{"formula": "rhombohedral calcium aluminum sulfide CaAl2S4", "sg": "#166", "case": "strained +4.5% in shear between [1-100] and [0001]", "xc": "DD-PBE0", "calculated smallest direct gap [eV]": 3.276, "measured": "CaAl2S4 (Fddd): optical gap = 4.83 eV (at 13 K, by optical absorption, on a single crystal)"}
{"formula": "tetragonal ordered Si0.5Ge0.1Sn0.4", "sg": "#119", "case": "at 8 gigapascals", "xc": "PBEsol0+SOC", "calculated smallest direct gap [eV]": 1.154}
{"formula": "rhombohedral ordered Si0.5Ge0.5", "sg": "#166", "case": "(0001) biaxial strain, ε = -0.75%", "xc": "DFT-HSE06", "calculated smallest direct gap [eV]": 1.334}
{"formula": "rhombohedral ordered Mg0.4Hg0.2Zn0.4Se", "sg": "#160", "case": "uniaxial strain ε = +3% along [11-20]", "xc": "B1WC", "calculated smallest direct gap [eV]": 1.340}